Simulation summary

RPBE predicts that Li₂O (Pn3̄m, No. 224) has a volume per atom of 13.1 A^3/atom. Experimentally, Li2O (Fm-3m) has a volume of 8.26 Å³/atom (diffraction).
r²SCAN+D4 gives Sb₂S₃ (R3̄m, No. 166) (+1.5% (0001) biaxial strain, out-of-plane dimension fixed) a strain energy per atom of 4.227 meV per atom and a mean in-plane normal stress in the tension-positive convention of 1.841 GPa.
MACE-MPA-0 (machine-learned potential) gives LuBiAl2O6 (Fm-3m) a bulk modulus B_0 of 199 GPa.
GLLB-SC gives Ba2BiTaO6 (Pmm2) (+3% uniaxial strain along [001]) (remark: doubtful) an electron band mass of 1.51 m₀.